PbBi2ThSi3O12 (space group P213) | r²SCAN | B0: 63 GPa
Zr₅IrSb₃(213̄0) surface (space group No. 193) | r²SCAN | surface formation energy: 1.2 J m⁻²
KNaNi2O4 (space group P1) | r2SCAN+U | G: 26 GPa | Young's modulus E: 66 GPa
Ti₄SnV₂O₁₅ (space group No. 15) | r2SCAN+U | theoretical band-gap energy: 2.0 eV
TiGeF6 (space group Cc) | r²SCAN | static dielectric constant: 9
half-Heusler MgAgAs | r²SCAN | mean atomic volume: 20 A^3/atom; vs measured: volume = 20.25 Å³/atom (diffraction)
ScHf2Ta3C6 (space group C2/m) | r²SCAN | ratio of the second-largest to the largest principal plasma energy: 0.98 | total solar absorptance of a smooth, flat surface: 50 % | T_vis (daylight, 10 nm thick film): 44 % | quasi-static Q_LSPR (−ε1/ε2) at 633 nm: 0.00 | reflectance at 633 nm: 28 % | reflectance contrast between polarisations at 633 nm: 2 points
Cd(IO3)2 (space group P21) | r2SCAN+rVV10 | density: 5.73 g/cm3 | signed distance to the hull of all other phases (positive above): 14 meV/atom | energy of cohesion: 3.01 eV atom⁻¹; vs measured: Cd(IO3)2 (phase not stated): density = 6.43 g/cm³ (298 K)
Sc₃AlB₅ (space group No. 189) | r2SCAN+rVV10 | density: 3.49 g/cm3 | energy of cohesion: 5.98 eV atom⁻¹ | DOS(EF): 0.293 per eV per atom
KBa₂CrMo₂O₉ (space group No. 164) | SCAN | density: 6.21 g/cm3 | DOS(EF): 0.12 per eV per atom
NaTiWCo₂As₃ (space group No. 156) | r²SCAN | magnetic moment: 0.0 μ_B/atom
Sr₂La₂HgZnTl₂ (space group No. 115), spin-orbit: if heavy | Eliashberg theory (on r2SCAN's linear response, with PBEsol's spin-orbit correction) | r2SCAN-based isotropic Migdal–Eliashberg critical temperature corrected for spin-orbit interaction where applicable: 0.0 K | r2SCAN superconducting critical temperature from the anisotropic Eliashberg equations with any spin–orbit coupling (SOC) correction applied: 0.0 K | r2SCAN e-ph coupling parameter λ (incl. SOC correction, if any): 0.31 | ω_log (r2SCAN, with any SOC correction): 7.2 meV | Sommerfeld coefficient γ (r2SCAN, SOC-corrected where applicable): 8.54 mJ/(mol K²) | electron–phonon coupling constant times mean square phonon energy: 23 meV²
AgCd₂InSb₄ (space group No. 7) | r²SCAN | density: 6.69 g/cm3 | signed distance to the hull of all other phases (positive above): 55 meV/atom | energy of cohesion: 2.26 eV atom⁻¹
SrCa₂PbTe₄ (space group No. 123) | HSE | theoretical band-gap energy: 1.7 eV
tungsten trioxide (space group No. 173) | r²SCAN | density: 6.44 g/cm3 | signed distance to the hull of all other phases (positive above): 11 meV/atom | energy of cohesion: 6.43 eV atom⁻¹; vs measured: WO3 (P21/c): density = 7.16 g/cm³ (crystalline, approximate), cohesive energy = 2439.8 kJ/mol, or 6.3217 eV per atom (standard enthalpy of atomisation at 298 K)
Mg₂Ir₃Sb(101̄2) surface (space group No. 164) | r²SCAN | surface formation energy: 1.4 J m⁻²
MgBi2 (space group R-3m) | r2SCAN+rVV10 | density: 8.02 g/cm3 | signed distance to the hull of all other phases (positive above): 77 meV/atom | energy of cohesion: 2.38 eV atom⁻¹ | DOS(EF): 0.34 per eV per atom
Be₃SiAs₂Te₂ (space group No. 115), temperature: 300, mass of: Be, mass: 69.7 | Boltzmann equation in r2SCAN+rVV10, with Be's mass set to 69.7 | share of κ_lat due to interband phonon tunnelling at room temperature (r2SCAN, Boltzmann equation, mass substitution on one element): 0.21 % | relative weight of four-phonon processes in the scattering of heat-conducting phonons at room temperature after changing the mass of one atomic species (r2SCAN Boltzmann transport): 7.4 % | Λ50 at room temperature (phonon BTE, r2SCAN, mass of one element changed): 125.5 nm | lattice thermal conductivity along the a axis at room temperature from the Boltzmann transport equation in r2SCAN with the atomic mass of one element changed: 31.50 W/(m K) | κl,b (300 K, BTE, r2SCAN, mass substitution on one element): 31.50 W/(m K) | c-axis lattice thermal conductivity at room temperature from the Boltzmann transport equation in r2SCAN with the atomic mass of one element altered: 19.61 W/(m K)
Rb₂Ni₂Se₃O₁₂ (space group No. 198), temperature: 300 | Boltzmann equation in PET-OMat, on a structure that the potential relaxed and DFT didn't | direction-averaged lattice thermal conductivity at room temperature from the phonon BTE with a machine-learning interatomic potential: 0.81 W/(m K) | phonon thermal conductivity in the direction of highest conductivity at room temperature from Boltzmann transport calculations with an ML potential: 0.81 W/(m K) | Boltzmann-transport lattice thermal conductivity κl along the poorest-conducting direction at room temperature from a machine-learned force field: 0.81 W/(m K) | max-to-min anisotropy ratio of the phonon thermal conductivity at room temperature from BTE calculations with a machine-learned force field: 1.00 | direction-averaged LTC in the isotopically pure limit at room temperature (MLP-based phonon BTE): 0.81 W/(m K) | mean frequency-normalised phonon linewidth at room temperature from MLIP-based Boltzmann transport: 6.76 %
Cs₃Nb₂SbO₆F₆ (space group No. 13) | r²SCAN | high-frequency relative permittivity: 3.38 | min ω_opt(Γ): 39 cm⁻¹ | max. Gamma-point phonon frequency (incl. LO/TO splitting): 917 cm⁻¹ | average frequency of the IR-active modes: 113 cm⁻¹
Na₂BaW₂O₈ (space group No. 148) | r²SCAN | heat of formation: -2.5 eV atom⁻¹
Cs₄KSiBiAs₂ (space group No. 11) | r²SCAN | theoretical band-gap energy: 0.6 eV
DyLuO₂S (space group No. 156) | HSE (remark: 4f levels left out) | theoretical minimum direct energy gap: 4.29 eV | theoretical band gap including spin-orbit coupling: 4.10 eV
LiMg6B2 (space group P-6m2) | GGA-PBEsol | density: 1.84 g/cm3 | signed distance to the hull of all other phases (positive above): 26 meV/atom | DOS(EF): 0.34 per eV per atom